Calculated properties

1. CdZn5Se6 (C222), Ga substituting for Zn (site 1 of 3), 1/10 substitution: DFT-HSE06 computed widest gap near the Fermi level 1.705 eV, computed gap between filled and empty levels 0.000 eV [lab value: undoped CdZn5Se6 (alloy, F-43m): band gap = 2.43 eV (295 K, free-exciton photoluminescence)]
2. fergusonite YNbO4 (C2/c), Lu substituting for Y, 1 in 4: DFT-r2SCAN computed widest gap near the Fermi level 4.102 eV, computed gap between filled and empty levels 4.102 eV [lab value: undoped YNbO4 (monoclinic fergusonite, C2/c): band gap = 4.55 eV (powder, UV-vis diffuse reflectance)]
3. Fr2GeAs2 (C2/c): DD-RSH-CAM computed widest gap near the Fermi level 1.676 eV, computed gap between filled and empty levels 1.676 eV
4. Fr2Tl3I5 (C2/m), neutral Tl vacancy (5-fold site), 30 atoms/cell: DFT-HSE06 computed widest gap near the Fermi level 3.534 eV, computed gap between filled and empty levels 0.000 eV
5. CsYSnCl6 (P312), Se substituting for Cl, with 2.78% selenium: r²SCAN0 computed widest gap near the Fermi level 2.483 eV, computed gap between filled and empty levels 2.149 eV, net spin moment of the cell 1 μB, largest spin moment on one atom 0.259 μB
6. chalcopyrite magnesium silicon phosphide: DD-r²SCANH computed widest gap near the Fermi level 2.243 eV, computed gap between filled and empty levels 2.243 eV [lab value: band gap = 2.2 eV]
7. Pb3Se2Te (P-3m1): DFT (LDA) computed widest gap near the Fermi level 0.388 eV, computed gap between filled and empty levels 0.388 eV
8. VMoF6 (R-3): GW (G0W0@r²SCAN) computed widest gap near the Fermi level 2.040 eV, computed gap between filled and empty levels 2.040 eV
9. Ba3Ta2O8 (R-3m): HSE12 computed widest gap near the Fermi level 6.546 eV, computed gap between filled and empty levels 6.546 eV
10. ordered In0.75Ga0.25As (Pmm2), Al substituting for In (site 2 of 2), 1/12 substitution: DFT-HSE06 computed widest gap near the Fermi level 0.622 eV, computed gap between filled and empty levels 0.622 eV [lab value: undoped In0.75Ga0.25As (alloy, F-43m): band gap = 0.57 eV (12 K, band-to-band photoluminescence peak)]
11. Ga7P6As (Cm), Ge substituting for P (site 4 of 6), 1 in 12: DFT-HSE06 computed widest gap near the Fermi level 1.665 eV, computed gap between filled and empty levels 0.000 eV
12. K3Cu3As2 (R-3m): SCAN0 computed widest gap near the Fermi level 2.847 eV, computed gap between filled and empty levels 2.847 eV
13. 2H-barium nickelate (P63/mmc), Br substituting for O, with 5.56% bromine: GW (G0W0@r²SCAN) (remark: doubtful) computed widest gap near the Fermi level 0.876 eV
14. Na5H4F (R-3m), neutral H vacancy (site 2 of 2), 40-atom cell: DFT-r2SCAN computed widest gap near the Fermi level 2.464 eV, computed gap between filled and empty levels 0.933 eV
15. barium cadmium pyrophosphate (P-1): DFT-HSE06 computed widest gap near the Fermi level 5.651 eV, computed gap between filled and empty levels 5.651 eV
16. SnSi3C2Ge2 (C2), neutral Sn vacancy, 32-atom cell: DFT-HSE06 (remark: doubtful: a missing or small moment may come from starting with too little spin, or none) computed widest gap near the Fermi level 0.398 eV, computed gap between filled and empty levels 0.000 eV